{"compound": "HfTlS₂F (010) surface", "space_group": "P2₁/m", "system": "3.6 Å thick film", "method": "r2SCAN", "electron affinity [eV]": 3.99}
{"compound": "weberite FeNiNa₂F₇", "lab value": "a = 7.234 Å (on the paper's own axes)", "method": "PBEsol", "remark": "not the ground state", "lattice constant a [Å]": 7.200, "lattice constant b [Å]": 10.25, "lattice constant c [Å]": 7.451}